First-principles data

We ran GGA-PBE on L12 Fe3Pt (Pm-3m, no. 221) and found that its electronic DOS in a window of about ±0.4 eV centered on the Fermi energy is 1.103 states/eV per atom, its spin polarisation near the Fermi level is -52.48 % and its largest atomic spin magnetic moment is 2.693 μ_B. Experimentally, it has an ordered moment of 2.7 μB (Cu3Au type, for Fe, 4.2 K, atomically ordered).

When an atomically thin sheet of BiSbTe3 (C2/m, no. 12) (layer number N = 1) is calculated with GLLB-SC, the calculated electronic band gap is 1.5 eV.

We ran PBE+D3 on ordered Ge0.5Si0.5O2(0 1 0) (Cmmm, no. 65) (film 9.3 angstroms in thickness) and found that its ionization potential is 7.5 eV.

We ran EAM (force field) on the (111) surface of MoCo3 (Pm-3m) (6.1 Å film) and found that its surface energy σ is 1.8 J/m2.

We ran GGA-PBEsol on CsAg3S2(1 0 0) (C2/m, no. 12) (film 14.6 angstroms in thickness) and found that its conduction band minimum below the vacuum level is 3.6 eV.

When α-Al2O3 is calculated with RPBE (remark: doubtful: it includes the strain energy of another functional's geometry), the ΔH_f is -2.8 eV atom⁻¹. In experiments on it, the formation enthalpy is -1675.7 kJ/mol (α).

When ordered Na2Mo0.5W0.5O4 (F-43m, no. 216) is calculated with r²SCAN, the directionally averaged hole effective mass (harmonic mean) is 6.021 m_e, the largest normal-mode wavenumber at the simulation cell's Brillouin-zone center is 940.5 cm-1 and the alloy formation enthalpy from the Fd-3m parent compounds Na2WO4 and Na2MoO4 is -0.093 meV per atom.

We ran GGA-PBEsol on alpha-SnS and found that its atomic volume is 23 A^3/atom. In the lab, it shows a volume of 24.31 Å³/atom (diffraction).